formula, symmetry, system, functional, calculated band gap [eV], measured
NaNO2, Imm2, -, r²SCAN, 2.79, "optical gap = 3.14 eV (single crystal, 298 K, approximate, optical absorption edge)"
Bi₃AsSe₆, #160, -, r2SCAN+rVV10, 0.35, -
H₂Mg₂O₃, #164, -, DD-RSH-CAM, 8.40, -
ordered In₀.₅Al₂.₅N₂Sb, #146, using the InAl₅N₄As₂ cell parameters, r²SCAN, 0.22, -
Hg-Ni compound HgNi, #221, "(001) biaxial strain, ε = -2.25%", DFT-LDA, 0.00, -
La₃Sb₂Te, #164, -, WC, 0.00, -
Cd-Ag compound CdAg, #129, using the AuAg cell parameters, HSE, 0.00, "unstrained CdAg (Pm-3m): band gap = 0 eV (metallic, no gap)"
Cu-Ag-Zn compound Cu₂AgZn, #123, using the Pd₂AgZn cell parameters, HSE, 0.00, -
ordered In₀.₂Al₀.₈P₀.₆As₀.₄, #160, at 4.5 GPa, DD-r2SCANH, 1.97, -
ordered W₀.₅Mo₀.₅Pt, #47, -, GGA-PBEsol, 0.00, -
copper bismuth tungsten oxide (CuBiW₂O₈), #1, "(001) biaxial strain, ε = -0.5%", WC, 1.23, "unstrained CuBiW2O8 (P1): band gap = 1.8 eV (powder, UV-visible absorption)"
LaY2Cu, P4/mmm, -, PBEsol+SOC, 0.00, -
Nb-Zr compound NbZr₂, #191, -, r²SCAN, 0.00, -
tetragonal silicon disulfide, -, "(110) biaxial strain, ε = -0.8%", M06, 5.01, -
Cd-La-Ag compound CdLaAg₂, #166, -, GGA-PBEsol, 0.00, -
MgCd2TeSe2, C2/m, -, HSE, 0.00, -
Sc2CdO4, R3m, -, GGA-PBEsol, 2.23, -
ordered Ga₀.₆Al₀.₄As, #44, -, DD-RSH-CAM, 2.00, "Ga0.6Al0.4As (alloy, F-43m): band gap = 1.92 eV (film, 296 K, band-edge photoluminescence peak energy, composition by AES)"
ScAs3Se2Te4, R3m, -, HSE, 0.83, -
ordered Al₀.₇₅In₀.₂₅As₀.₂₅Sb₀.₇₅, #8, -, HSE, 1.47, -
strontium zirconium oxide (Sr₆ZrO₈), #225, at 8 GPa, HSE, 5.44, -
YNaSSe, #160, -, TPSS, 2.06, -
spinel magnesium indium oxide, #227, -, sX-LDA, 3.29, -
InGaAsP, P-4m2, "+1.5% uniaxial strain along [001], other dimensions held", HISS, 1.54, -